Calculated properties

CaLa2TiO6 (space group P21/c) (-0.75% uniaxial strain along [010]) was studied in MACE-MPA-0 (machine-learned potential), where its volume equals 13.8 Å³/atom.

Within MACE-MPA-0 (machine-learned potential), TiWN2 (space group R-3m) (at 1.5 GPa) is found to have a volume of 9.8 Å³/atom.

orthorhombic Zr3Cr2Ga6 (space group Pmmn) was studied in GGA-PBE, where its volume equals 16.6 Å³/atom.

Within GGA-PBE, Nb2O5 (space group I4/mmm) (at 5 GPa) is found to have a volume of 18.4 Å³/atom. Experiment gives Nb2O5 (C2/c) at ambient pressure a volume of 11.91 Å³/atom (diffraction).

wurtzite AlAs (space group P63mc) (-3% biaxial strain in the (10-10) plane) was studied in SevenNet-l3i5+D3(BJ) (machine-learned potential), where its volume equals 22.0 Å³/atom. Experimentally, unstrained AlAs (F-43m) has a volume of 22.67 Å³/atom (diffraction).

Within GFN1-xTB (tight binding), FeSi-type CoSi is found to have a volume of 11.5 Å³/atom.

orthorhombic Ba2Hf2O5S (space group Pmmm) (at 3 gigapascals) was studied in GGA-PBE, where its volume equals 16.3 Å³/atom.

alpha-Si3N4 (at 1.5 gigapascals) was studied in GGA-PBE, where its volume equals 10.6 Å³/atom. Measurements on Si3N4 (P31c) at ambient pressure find a volume of 10.49 Å³/atom (diffraction).